HgSnSe3 in C222, (401) surface
functional: r2SCAN+rVV10
remark: may be polar
surface formation energy: 0.45 J m-2

ZnGa2SiSb4 in I-42m, pair: Ga Zn
functional: a learned potential
energy cost of the most favorable two-atom site exchange from a machine learning interatomic potential, in cells relaxed by that potential and not by DFT: 0.22 eV
energy above the parent crystal of the most favorable other chemical ordering, from a machine-learning interatomic potential in cells optimized by it and not by DFT (smallest cells, or any if clearly below the parent): 6 meV/atom

C5H8ON2F4 in C2/c
functional: the Bethe-Salpeter equation for an X-ray absorption spectrum (on r2SCAN's bands)
N K-edge XANES first-peak cross section (BSE): 13.88 Mb

Al2Ba3O8Th in P21/c
functional: DFT (r2SCAN)
ΔE_f: -3.34 eV atom⁻¹

Ir2O6Sr in C2/m
functional: DFT (r2SCAN)
net magnetization: 0.00 μB/atom

germanium(IV) nitride in P-43m
functional: evGW0
calculated E_g: 3.59 eV

aluminium antimonate in Cmmm, temperature: 300
functional: DFT (r2SCAN)
r2SCAN BTE lattice thermal conductivity along c at 300 K: 58.41 W m-1 K-1

Pd3V(10-10) slab in P63/mmc
functional: DFT (r2SCAN)
workfunction: 4.71 eV

InO8V3 in P1
functional: r2SCAN+U
maximum atomic magnetic moment μ_max: 0.83 μ_B
magnetic polarization J: 0.16 T

Ag2CdGeTe4 in I-4
functional: r2SCAN+rVV10
net magnetization: 0.00 μB/atom

BrCuPb4Se4 in P3m1, wavelength: 248
functional: HSE06 with independent particles, at long wavelengths
zero-frequency refractive index n(0) from HSE06 bands in the IPA: 3.48
static-limit birefringence Δn(0) at the HSE06 independent-particle level: 0.072

ordered Mg0.5Zn0.5O in P3m1
functional: hybrid DFT (HSE06)
calculated E_g: 3.37 eV
measured: Mg0.5Zn0.5O (alloy, P63mc): band gap 4.5 eV (film)

N2TaTi in P63/mmc
functional: r2SCAN+rVV10
remark: the magnetic order is undecided
net magnetization: 0.10 μB/atom

Sc3Rh4Al in P4/mmm, spin-orbit: if heavy
functional: DFT (r2SCAN)
r2SCAN logarithmically averaged phonon energy ħω_log, with the spin-orbit coupling correction if any: 19.2 meV
r2SCAN λ⟨ω²⟩ with spin-orbit correction where applied: 52 meV²

CuLuTe3Zn(11-20) slab in R3m
functional: r2SCAN+rVV10
surface formation energy: 0.61 J m-2

rock-salt lutetium monotelluride
functional: DFT (r2SCAN)
difference in %R between polarizations (λ = 633 nm): 0 points

AlMg2Na2O12P3 in C2
functional: DFT (r2SCAN)
density: 2.36 g/cm³
ΔE vs. competing phases: 56 meV/atom
cohesive energy of the solid: 5.37 eV atom⁻¹

CaAl2Si2-type As2BaMg2
functional: DFT (r2SCAN)
density: 4.13 g/cm³
ΔE vs. competing phases: -123 meV/atom
cohesive energy of the solid: 3.39 eV atom⁻¹

PbSnTe2 in R-3m
functional: DFT (r2SCAN)
clamped-ion dielectric permittivity ε(∞): 33.37
measured: Pb0.50Sn0.50Te (alloy, NaCl type, Fm-3m): electronic permittivity 39.3 (4.5e+20 carriers per cm³, 300 K, p-type, Drude fit, infrared reflectivity)

Ra2HgSn in Amm2
functional: DFT (r2SCAN)
shear modulus μ: 11 GPa
E-modulus: 29 GPa

CoCuO2 delafossite
functional: r2SCAN+U+rVV10
ΔE_f: -1.04 eV atom⁻¹

Li2ScTiB6 in P2/m
functional: DFT (r2SCAN)
V/N: 9.9 Å³/atom

B3CuNb3 in Cmcm
functional: DFT (r2SCAN)
V/N: 11.4 Å³/atom

Ag4GeLi5Sb2(11-20) slab in P3m1
functional: DFT (r2SCAN)
surface formation energy: 0.63 J m-2